Computed values

As measured, unstrained MgF2 (P42/mnm) has a band gap of 12.2 eV.
Task: estimate the GW (G0W0 from LDA) result for rutile MgF2 in P42/mnm (-3.6% biaxial (001) strain at constant perpendicular cell length).
Answer: calculated smallest direct gap 12.29 eV

As measured, ZnS (zinc blende, F-43m) has a band gap of 3.68 eV (direct, bulk).
Q: What does DFT-LDA give for 15R-ZnS?
A: The calculated smallest direct gap is 2.027 eV.

Task: estimate the r2SCAN+rVV10 result for PbGeO2 in Pnma.
Answer: calculated smallest direct gap 2.450 eV

Q: What does optB86b-vdW give for AlBN2 in Pmma?
A: The calculated smallest direct gap is 2.657 eV.

As measured, unstrained InN (zincblende, F-43m) has a band gap of 0.61 eV (direct).
Q: What does HSEsol give for InN in F-43m (-3% biaxial strain in the (001) plane)?
A: The calculated smallest direct gap is 0.462 eV.

Task: estimate the AM05 result for ScCu2InO4 in C2/m (-2.25% biaxial (001) strain at constant perpendicular cell length).
Answer: calculated smallest direct gap 1.523 eV

Task: estimate the GGA-PBEsol result for Pb2TiHfO6 in P4mm.
Answer: calculated smallest direct gap 1.923 eV

Task: estimate the HSE06@PBE result for K4SnO4 in P-1 (-1% biaxial strain parallel to (001)).
Answer: calculated smallest direct gap 4.179 eV

Experiment gives TaO2F (Pm-3m) at ambient pressure an optical gap of 4.1 eV (powder, diffuse reflectance).
Task: estimate the revPBE result for TaO2F in P42/mmc (pressure: 6 GPa).
Answer: calculated smallest direct gap 2.599 eV

Task: estimate the HSE06@PBE result for LaLuAl2O6 in P4/mmm (at 4.5 GPa).
Answer: calculated smallest direct gap 5.460 eV

Q: What does GGA-PBEsol give for KBiHf2O6 in Amm2 (Amm2 symmetry before relaxation)?
A: The calculated smallest direct gap is 3.901 eV.

Q: What does RPBE give for BiVO4 in Cmmm (remark: doubtful: the gap is so narrow that the bands may be crossed or inverted)?
A: The calculated smallest direct gap is 0.092 eV.

Task: estimate the HSE06@PBE result for ordered Ge0.5Si0.5O2 in Cc.
Answer: calculated smallest direct gap 6.251 eV

Q: What does HSE give for GaAlPSb in R3m (+3% biaxial (10-10) strain at constant perpendicular cell length)?
A: The calculated smallest direct gap is 0.740 eV.

Q: What does GGA-PBE give for LiSrP in P-62m?
A: The calculated smallest direct gap is 1.554 eV.

Experiment gives unstrained BaTiO3 (Pm-3m) a band gap of 3.41 eV (thermal gap from high-temperature equilibrium conductivity (above 600 C), conductivity minimum vs PO2).
Q: What does HSE give for cubic BaTiO3 (-1.2% biaxial strain parallel to (001))?
A: The calculated smallest direct gap is 3.153 eV.

Task: estimate the GGA-PBEsol result for Fe2P-type BaCl2 (ε_[0001] = -2%, uniaxial).
Answer: calculated smallest direct gap 4.272 eV

Task: estimate the GFN1-xTB (tight binding) result for ordered Sn0.0625Ge0.3125Si0.625 in P1.
Answer: calculated smallest direct gap 0.257 eV

Q: What does GGA-PBEsol give for Pb2ZrTiO6 in P4mm (-2.4% biaxial strain parallel to (001))?
A: The calculated smallest direct gap is 2.524 eV.

Q: What does PBEsol+D3 give for orthorhombic SiSe2 (+0.75% biaxial strain parallel to (001)) (remark: doubtful: it relaxed to a cell whose proportions differ from the given one's by over 8%)?
A: The calculated smallest direct gap is 1.651 eV.

In the lab, MgZnO2 (alloy, P63mc) shows a band gap of 4.5 eV (film).
Task: estimate the r²SCAN result for MgZnO2 in P-4m2 (-0.75% biaxial strain in the (001) plane).
Answer: calculated smallest direct gap 2.513 eV

Q: What does r²SCAN give for BaAl2SnO6 in I-42m?
A: The calculated smallest direct gap is 1.375 eV.

Task: estimate the r²SCAN result for PbCd5S2Se4 in Cm (ε_[010] = -0.75%, uniaxial).
Answer: calculated smallest direct gap 1.696 eV

Q: What does HSE06@PBE give for an ultrathin sheet of ordered W0.5Mo0.5Se2?
A: The calculated smallest direct gap is 2.004 eV.